Simulation summary

PBEsol gives Pt2GeSi (space group Pmn21) (remark: without LO-TO splitting) an ω_max(Γ) of 392 cm-1. Stillinger-Weber (force field) gives Cd2SSe (space group P3m1) (-3% biaxial strain in the (0001) plane) (remark: without LO-TO splitting) an ω_max(Γ) of 376 cm-1. MACE-MPA-0 (machine-learned potential) gives AlRhCo2 (space group R-3m) (remark: without LO-TO splitting) an ω_max(Γ) of 305 cm-1. PBEsol predicts that anti-Ruddlesden–Popper Ca4Bi2O ([001] axis strained uniaxially by +3%) (remark: without LO-TO splitting) has an ω_max(Γ) of 324 cm-1. PBEsol gives BAl3P2As2 (space group P3m1) (remark: without LO-TO splitting) an ω_max(Γ) of 673 cm-1. PBE predicts that SrCdZnAs2 (space group P3m1) (remark: without LO-TO splitting) has an ω_max(Γ) of 176 cm-1. Experimentally, CsI (Pm-3m) has a highest zone-centre phonon of 63.7 cm⁻¹ (give or take 1.7). PBEsol gives NaCl-type cesium iodide (remark: without LO-TO splitting) an ω_max(Γ) of 62 cm-1. PBE gives Ge3Si (space group P-4m2) ([001] axis strained uniaxially by -1%) (remark: without LO-TO splitting) an ω_max(Γ) of 383 cm-1. SevenNet-0 (machine-learned potential) predicts that GePtF6 (space group R-3m) (remark: without LO-TO splitting) has an ω_max(Γ) of 592 cm-1. PBEsol predicts that GaAlP2 (space group P3m1) (remark: without LO-TO splitting) has an ω_max(Γ) of 462 cm-1. PBE gives Pb3SSe2 (space group P-3m1) (remark: without LO-TO splitting) an ω_max(Γ) of 194 cm-1. PBEsol predicts that ScAl2N3 (space group P3m1) (-1% biaxial strain in the (0001) plane) (remark: without LO-TO splitting) has an ω_max(Γ) of 775 cm-1. PET-OMAD-S+D3(BJ) (machine-learned potential) predicts that WMoS2Se2 (space group P-6m2) (remark: without LO-TO splitting) has an ω_max(Γ) of 452 cm-1. rev-vdW-DF2 predicts that CdPbO2 (space group P4mm) (remark: without LO-TO splitting) has an ω_max(Γ) of 464 cm-1. PET-OMat-S (machine-learned potential) gives SrAl2ZrO6 (space group R32) (remark: without LO-TO splitting) an ω_max(Γ) of 757 cm-1. PBEsol predicts that CuPt-ordered Ga2PAs (space group R3m) (+1% biaxial strain in the (0001) plane) (remark: without LO-TO splitting) has an ω_max(Γ) of 348 cm-1. PET-OMat-S+D3(BJ) (machine-learned potential) predicts that ZrSi5N8 (space group I-4) (remark: without LO-TO splitting) has an ω_max(Γ) of 964 cm-1. Measurements on CuBr (F-43m) find a highest zone-centre phonon of 135 cm⁻¹ (77 K, inelastic neutron scattering). PBE gives copper(I) bromide-V (remark: without LO-TO splitting) an ω_max(Γ) of 178 cm-1. EAM (force field) gives PtCu2Al (space group R-3m) (remark: without LO-TO splitting) an ω_max(Γ) of 295 cm-1. PBEsol gives B1 yttrium nitride (remark: without LO-TO splitting) an ω_max(Γ) of 186 cm-1. PBE predicts that PbSn3O8 (space group Cmmm) (remark: without LO-TO splitting) has an ω_max(Γ) of 678 cm-1. GFN1-xTB (tight binding) predicts that TaW3S8 (space group Pmm2) (remark: without LO-TO splitting) has an ω_max(Γ) of 446 cm-1. As measured, GaN (F-43m) has a highest zone-centre phonon of 552 cm⁻¹. PBE predicts that rock-salt GaN (space group Fm-3m) (remark: without LO-TO splitting) has an ω_max(Γ) of 213 cm-1. SevenNet-0 (machine-learned potential) predicts that Ir2PtNiGe4 (space group Pm) (remark: without LO-TO splitting) has an ω_max(Γ) of 218 cm-1. PET-MAD-S 1.6 (machine-learned potential) predicts that PdZnAl6 (space group Pmmm) (remark: without LO-TO splitting) has an ω_max(Γ) of 347 cm-1. PBE gives Sr3BAsO3 (space group P63/mmc) (remark: without LO-TO splitting) an ω_max(Γ) of 1207 cm-1. PET-OMAD-S (machine-learned potential) gives Y3Sn6N11 (space group P4bm) (remark: without LO-TO splitting) an ω_max(Γ) of 862 cm-1. r2SCAN+rVV10 gives HfSeS (space group P-3m1) (+3% (0001) biaxial strain) (remark: without LO-TO splitting) an ω_max(Γ) of 306 cm-1. Experiment gives TiO2 (I41/amd) a highest zone-centre phonon of 639 cm⁻¹ (anatase, powder, Raman). Buckingham (force field) gives anatase titanium dioxide (remark: without LO-TO splitting) an ω_max(Γ) of 825 cm-1. In experiments on CuInO2 (3-layer polytype, R-3m), the highest zone-centre phonon is 678 cm⁻¹ (powder, Raman). PET-OMAD-S (machine-learned potential) gives 2H-CuInO2 (space group P63/mmc) (remark: without LO-TO splitting) an ω_max(Γ) of 705 cm-1. PBEsol predicts that Ga4N3P (space group Amm2) (remark: without LO-TO splitting) has an ω_max(Γ) of 588 cm-1. MACE-MPA-0 (machine-learned potential) gives ScAgO3 (space group Pm-3m) (remark: without LO-TO splitting) an ω_max(Γ) of 752 cm-1.